{"formula": "K₂Ni(O₂)₂", "sg": "Immm", "xc": "r2SCAN+U", "enthalpy of formation [eV atom⁻¹]": -0.92}
{"formula": "CoAlO3", "sg": "R32", "xc": "r2SCAN+U", "enthalpy of formation [eV atom⁻¹]": -2.27}
{"formula": "rhombohedral potassium metaniobate", "sg": "R3m", "xc": "PBEsol", "enthalpy of formation [eV atom⁻¹]": -2.60, "measured": "KNbO3 (orthorhombic perovskite, Amm2): formation enthalpy = -1336 kJ/mol (powder, 298 K, oxide melt solution calorimetry with thermochemical cycle)"}
{"formula": "CsInSn₂Te₆", "sg": "P3̄1m", "xc": "r2SCAN+rVV10", "enthalpy of formation [eV atom⁻¹]": -0.40}
{"formula": "MgIr3Pt2Zn4", "sg": "P4/mmm", "xc": "r²SCAN", "enthalpy of formation [eV atom⁻¹]": -0.42}
{"formula": "Na₂CaGd₂O₅", "sg": "Cmcm", "xc": "PBE", "enthalpy of formation [eV atom⁻¹]": -2.75}
{"formula": "HgAs₂O₆", "sg": "P3̄1m", "xc": "HSE06", "enthalpy of formation [eV atom⁻¹]": -1.05}
{"formula": "ThNH", "sg": "Pnma", "xc": "r2SCANh", "enthalpy of formation [eV atom⁻¹]": -1.42}
{"formula": "LaAuAs2", "sg": "P4/nmm", "xc": "r²SCAN", "enthalpy of formation [eV atom⁻¹]": -0.91}
{"formula": "Be₅B₇", "sg": "P4̄3m", "xc": "PBE", "enthalpy of formation [eV atom⁻¹]": -0.02}
{"formula": "AgNbF₆", "sg": "P4₂/mcm", "xc": "r²SCAN", "enthalpy of formation [eV atom⁻¹]": -2.86}
{"formula": "RbBaLuF₆", "sg": "P6̄", "xc": "HSE06", "enthalpy of formation [eV atom⁻¹]": -3.82}